formula & symmetry & system & functional & remark & result & lab value \\
\hline
Cd$_3$ZnSTe$_3$ & Amm2, no. 38 & neutral zinc on the cadmium site (Zn$_{\mathrm{Cd}}$) (next to 1 S and 3 Te), 32-atom cell, from the pure elements & DFT-r2SCAN & - & formation energy 0.04 eV & - \\
BaCa$_4$Pd$_5$ & P4/mmm, no. 123 & gold dopant on a palladium site (Au$_{\mathrm{Pd}}$) (13-fold site), 1 in 20 & r2SCAN+rVV10 & doubtful: it includes the strain energy of another functional's geometry & substitution energy -0.56 eV & - \\
Ti$_2$Rh & I4/mmm, no. 139 & niobium dopant on a titanium site (Nb$_{\mathrm{Ti}}$), 5.56% Nb & DFT (LDA) & - & density of states within about 0.4 eV of the Fermi level 0.664 states/eV per atom & - \\
PtPd3Au2 & P4/mmm & - & vdW-DF3-opt1 & doubtful: it includes the strain energy of another functional's geometry & formation energy -0.05 eV per atom & - \\
SrRuSi$_2$ & P2$_1$/m, no. 11 & (100) face, 9.0 Å film & HSE12s & - & work function 2.40 eV & - \\
Ni2CuTeS5 & Cm & - & r2SCAN+D3(BJ) & - & density of states within about 0.4 eV of the Fermi level 0.523 states/eV per atom & - \\
VW$_8$ & I4/mmm, no. 139 & (100) face, 14.1 Å film & DFT-r2SCAN & - & mean distance to the nearest neighbour 2.646 Å; distance between the film's outermost nuclei 12.33 Å; shortest distance between two atoms 2.518 Å & - \\
Sc$_2$Al$_3$N$_5$ & Imm2, no. 44 & neutral scandium vacancy (V$_{\mathrm{Sc}}$), 50-atom cell, from the pure elements & r2SCAN+D3(BJ)-ATM & - & formation energy 9.37 eV & - \\
Ca2Pt2Pd2P3 & I-4m2 & neutral Ca-on-Pt antisite, 36-atom cell, from the pure elements & rev-vdW-DF2 & doubtful: it includes the strain energy of another functional's geometry & formation energy 0.89 eV & - \\
TiNb & - & thin (110)-oriented layer, about 14 Å thick, with Ta for the outermost Nb & DFT-r2SCAN & - & density of states within about 0.2 eV of the Fermi level 1.649 states/eV per atom & - \\
silver tricyanomethanide & Ima2, no. 46 & - & HSE06+D3 & - & lattice constant a 7.899 Å; lattice constant b 10.27 Å; lattice constant c 6.353 Å & a = 8.008, b = 10.072, c = 6.228 Å (single crystal, 250 K, single-crystal X-ray diffraction, on the paper's own axes) \\
CaCo$_4$In$_6$ & I$\bar{4}$2m, no. 121 & (001) face, 4.8 Å film & DFT-r2SCAN & - & density of states within about 0.2 eV of the Fermi level 0.614 states/eV per atom; spin polarisation near the Fermi level -8.44 %; largest spin moment on one atom 1.673 μB & - \\